{"compound": "NbNiSi", "space_group": "F-43m", "system": "Fe substituting for Ni, 1 in 8", "method": "PBEsol", "lattice constant a [Å]": 5.610, "⟨d_NN⟩ (dopant site, 8-fold coordination) [Å]": 2.403, "atomic volume change ΔΩ/Ω_0 [%]": -0.266}
{"compound": "AlGaAsSb", "space_group": "R3m, #160", "method": "HSE06@PBE", "calculated band gap [eV]": 0.82}
{"compound": "YAlO3", "space_group": "Imma", "system": "Ti substituting for Y, 1 in 8", "method": "MACE-MPA-0 (machine-learned potential)", "ΔE_sub [eV]": 2.81}
{"compound": "Mn3Sn", "space_group": "P63/mmc", "system": "(0001) surface, 8.5 Å film", "method": "RPBE", "electronic density of states near the Fermi level (within about 0.2 eV) [states/eV per atom]": 0.984, "spin polarisation of the electronic states near the Fermi level [%]": -4.28, "largest on-site spin moment [Bohr magnetons]": 3.039}
{"compound": "AlGa2PSb2", "space_group": "P3m1, #156", "system": "(11-20) surface plane, film thickness 6.3 Å", "method": "RPBE", "electron affinity χ [eV]": 4.72}
{"compound": "intermetallic Ag2CuSn", "space_group": "Pm, #6", "system": "(010) surface plane, film thickness 6.9 Å", "method": "r2SCAN", "remark": "doubtful: it includes the strain energy of another functional's geometry", "surface energy [J/m2]": 0.71}
{"compound": "wurtzite CuCl", "system": "(11-20) surface plane, film thickness 7.6 Å", "method": "HSE06+D3(BJ)", "calculated band gap [eV]": 3.12, "observed": "bulk CuCl (F-43m): band gap 3.4 eV"}
{"compound": "GeSe2", "space_group": "I-42d, #122", "system": "(110) surface plane, film thickness 6.4 Å", "method": "PBE", "calculated direct band gap [eV]": 1.461, "observed": "bulk GeSe2 (P21/c): band gap 2.5 eV (crystalline)"}
{"compound": "In4PAs3", "space_group": "Pmm2", "system": "neutral F interstitial, 32-atom cell, from the pure elements", "method": "PET-MAD-S 1.6 (machine-learned potential)", "defect formation enthalpy ΔH_f [eV]": -2.50}
{"compound": "zirconium titanium tin sulfide (ZrTi2SnS8)", "space_group": "Pm, #6", "method": "PBE+D3(BJ)", "mean interlayer spacing ⟨d⟩ [Å]": 5.655}
{"compound": "cesium iodide (CsI3)", "space_group": "Pnma, #62", "system": "Ba_Cs, 25% Ba doping", "method": "revPBE+D3", "total magnetic moment per cell [Bohr magnetons]": 1, "largest on-site spin moment [Bohr magnetons]": 0.499}
{"compound": "sodium palladium oxide (NaPd3O4)", "space_group": "Pm-3n, #223", "system": "Na_Pd^0, 32-atom host supercell", "method": "PBEsol", "remark": "doubtful", "electronic density of states near the Fermi level (within about 0.4 eV) [states/eV per atom]": 0.535}
{"compound": "intermetallic TiAu3", "space_group": "I4/mmm, #139", "system": "(100) surface plane, film thickness 6.4 Å", "method": "EAM (force field)", "surface energy [J/m2]": 1.06}
{"compound": "tantalum niobium carbide (TaNbC2)", "space_group": "P-6m2, #187", "method": "PW91", "remark": "doubtful: it includes the strain energy of another functional's geometry", "enthalpy of formation [eV atom⁻¹]": -0.54}
{"compound": "intermetallic TiNbRu2", "space_group": "P4/mmm, #123", "system": "(110) surface plane, film thickness 6.5 Å", "method": "PW91", "remark": "doubtful", "electronic density of states near the Fermi level (within about 0.2 eV) [states/eV per atom]": 0.775}
{"compound": "In2PSb", "space_group": "R3m", "system": "Sn substituting for In (next to 1 P and 3 Sb), 25% Sn", "method": "WC", "electronic density of states near the Fermi level (within about 0.4 eV) [states/eV per atom]": 0.327}
{"compound": "SiGe2C", "space_group": "P-4m2, #115", "system": "In_Si, 1 out of 8", "method": "GFN1-xTB (tight binding)", "electronic density of states near the Fermi level (within about 0.4 eV) [states/eV per atom]": 0.224}
{"compound": "cubic CsO4Cl", "space_group": "F-43m", "method": "PBEsol", "enthalpy of formation [eV atom⁻¹]": -0.70, "observed": "CsO4Cl (Pnma): formation enthalpy -443.1 kJ/mol (298.15 K, evaluated thermochemical table)"}
{"compound": "chalcopyrite ZnSnP2", "space_group": "I-42d", "system": "(110) surface, 4.0 Å film", "method": "PBE", "electron affinity χ [eV]": 4.13, "observed": "ZnSnP2 (chalcopyrite, I-42d): electron affinity 4.25 eV"}
{"compound": "intermetallic BaFe2Al9", "space_group": "P6/mmm, #191", "system": "V_Al^0 (10-fold site), 24-site supercell, all Δμ = 0 relative to the elemental phases", "method": "MS2", "remark": "doubtful: it includes the strain energy of another functional's geometry", "defect formation enthalpy ΔH_f [eV]": 2.18}
{"compound": "Pt", "space_group": "Fm-3m", "system": "neutral B interstitial, 27-atom cell, from the pure elements", "method": "PBE", "remark": "doubtful: it includes the strain energy of another functional's geometry", "defect formation enthalpy ΔH_f [eV]": 0.49}
{"compound": "hexagonal BiNa3", "space_group": "P6_3/mmc, #194", "system": "(0001) surface plane, film thickness 14.4 Å", "method": "HSE06", "electron affinity χ [eV]": 2.64}
{"compound": "vacancy-ordered double perovskite Rb2TeCl6", "space_group": "Fm-3m, #225", "system": "(111) surface plane, film thickness 12.2 Å", "method": "r2SCAN", "electron affinity χ [eV]": 3.41}
{"compound": "magnesium zinc sulfide (MgZn2S3)", "space_group": "R3m, #160", "system": "Al_Zn (site 3 of 4), 1 out of 16", "method": "PBEsol", "remark": "doubtful: it includes the strain energy of another functional's geometry", "ΔE_sub [eV]": 0.92}
{"compound": "Ba2TaSnO6", "space_group": "P4/mmm", "system": "neutral Ba vacancy (site 2 of 3), 40-atom cell", "method": "PBE", "electronic density of states near the Fermi level (within about 0.4 eV) [states/eV per atom]": 0.110}
{"compound": "cotunnite-type CaH2", "space_group": "Pnma, #62", "method": "MACE-MPA-0 (machine-learned potential)", "V/N [Å³ per atom]": 12.0, "observed": "volume 12.23 Å³/atom (293 K, diffraction)"}
{"compound": "Ga5PAs2Sb2", "space_group": "R3m, #160", "system": "(11-20) surface plane, film thickness 8.2 Å", "method": "PBE", "electron affinity χ [eV]": 3.98}
{"compound": "AlGa2As2Sb", "space_group": "Pmn2_1, #31", "method": "PET-OMAD-S (machine-learned potential)", "lowest Γ-point phonon frequency excluding acoustic modes (imaginary reported as negative) [1/cm]": 47.59}
{"compound": "intermetallic YNiRh4", "space_group": "Cmmm, #65", "method": "PBE", "V/N [Å³ per atom]": 16.5}
{"compound": "tungsten tantalum sulfide (WTaS4)", "space_group": "P-3m1, #164", "system": "S_W^0, 48-site supercell, all Δμ = 0 relative to the elemental phases", "method": "PBE+D3(BJ)", "defect formation enthalpy ΔH_f [eV]": 5.91}
{"compound": "Sn4C3Ge", "space_group": "P3m1, #156", "system": "(11-20) surface plane, film thickness 9.4 Å", "method": "PBE", "ionization energy [eV]": 4.46}
{"compound": "SnGeO4", "space_group": "Cmmm, #65", "system": "Ge_Sn^0, 24-atom host supercell", "method": "PBEsol", "average outward breathing displacement of the defect's nearest neighbours [Å]": -0.102, "maximum atomic displacement in the host lattice [Å]": 0.132}